ordered BeSe0.25S0.75 (P-43m) / SCAN / CBM effective mass 0.34 m_e
B2 NiMn, (001) biaxial strain, ε = +1% / MEAM (force field) / strain energy -1.517 meV per atom / ⟨σ∥⟩ (tension positive) -1.588 GPa
Hf2Zr3SiCN3 (Imm2) / PBEsol / cell length a 3.275 Å / b 4.769 Å / cell parameter along the c axis 16.91 Å / theoretical density 8.963 g/cc / average nearest-neighbour interatomic distance 2.275 Å
Mg4CGe (P4/mmm) / SevenNet-l3i5 (machine-learned potential) / heat of formation 0.09 eV atom⁻¹
LuTe2 (P4/nmm) / PBEsol / mean atomic volume 27.1 Å³/atom
monoclinic HfO2 (P21/c), +3% uniaxial strain along [100] / PBE / mean lateral strain ε_lat -0.789 %
rutile-type RuO2 / PBEsol / lowest ω_opt(Γ) (< 0 if imaginary) 179.9 cm-1
SnGeSe2, sheet, +2% uniaxial strain along a shortest lattice vector / MACE-MPA-0 (machine-learned potential) (remark: without LO-TO splitting) / highest-frequency Γ mode without LO–TO splitting 215 cm-1
Ca2N (R-3m) / LDA / mean atomic volume 21.9 Å³/atom [measured: volume = 24.02 Å³/atom (298 K, diffraction)]
AuAgO (F-43m) / PBE / lowest ω_opt(Γ) (< 0 if imaginary) -297.2 cm-1
NbMoTe4, atomically thin sheet / PBE / average nearest-neighbour interatomic distance 2.752 Å / out-of-plane distance between the outermost atoms 3.815 Å / cell length a 3.591 Å / b 6.208 Å / avg. NN distance at the Nb site (6 neighbors) 2.800 Å
HfCo3B2 (R-3m) / PBE / total magnetic moment per atom 0.00 μB/atom
Ga7P6As (Cm) / PET-MAD-S 1.6 (machine-learned potential) / lowest ω_opt(Γ) (< 0 if imaginary) 73.27 cm-1
CuInO2 (P6_3/mmc), at the lattice parameters of CuScO2 / HSE06 / calculated bandgap energy 2.11 eV
AlB2N3 (Fmm2), external pressure of 1 GPa / rVV10 (remark: without LO-TO splitting) / highest-frequency Γ mode without LO–TO splitting 1178 cm-1
Cs2NaInCl6 (Fm-3m) / vdW-DF2 / bulk modulus B 23 GPa
CdZn3S2Se2 (P3m1) / PET-OMAD-S (machine-learned potential) / mean atomic volume 22.1 Å³/atom
beta-Co / PBEsol / electronic DOS in a window of about ±0.2 eV centered on the Fermi energy 1.120 states/eV per atom / average Fermi velocity 3.857 10⁵ m/s / near-EF spin polarization -73.16 % / VRH shear modulus G 120.4 GPa / E_VRH 311.2 GPa / C11 344.6 GPa [measured: Young's modulus = 199.7 GPa (β (fcc), 298 K), C11 = 225 GPa (298 K); Co (ε, hexagonal, P63/mmc): shear modulus = 76 GPa]
PbGeCO6 (P2) / SevenNet-0+D3(BJ) (machine-learned potential) / mean atomic volume 14.3 Å³/atom
GaInO3 (R3m) / PBEsol / theoretical density 6.359 g/cc / average nearest-neighbour interatomic distance 2.037 Å / cell length a 3.335 Å / cell parameter along the c axis 18.91 Å / avg. NN distance at the In site (5 neighbors) 2.101 Å
La2Ag4ZnAl (R-3m) / PET-OMAD-S (machine-learned potential) / heat of formation -0.16 eV atom⁻¹
TiMo3N2 (Imm2) / PBEsol / electronic DOS in a window of about ±0.2 eV centered on the Fermi energy 0.382 states/eV per atom
PbGeF8 (C2/m) / PBE+D3(BJ) (remark: doubtful) / cell length a 9.121 Å
CaCr3Ti4O12 (Im-3) / PBE+U / cell length a 7.554 Å